Calculated properties

Ru-Ir compound Ru₇Ir (Cmm2) | DFT-PBEsol | elastic Debye temperature θ_D 549.0 K
cesium iodide (CsI) (P6₃/mmc) | DFT (LDA) (remark: without LO-TO splitting) | highest Γ-point phonon frequency 76 cm-1; vs experiment: CsI (Pm-3m): highest zone-centre phonon = 63.71 cm⁻¹ (measured phonon dispersion)
Nb-Pt compound NbPt (Pmma) | DFT-r2SCAN | average DOS within approximately ±0.4 eV of the Fermi level 0.790 states/eV per atom
AlBN₂ (Cm), +0.75% (001) biaxial strain | r2SCAN+rVV10 | energy difference ΔE with respect to the unstrained lattice 1.543 meV atom⁻¹ | avg. in-plane stress (+ = tension) 4.059 GPa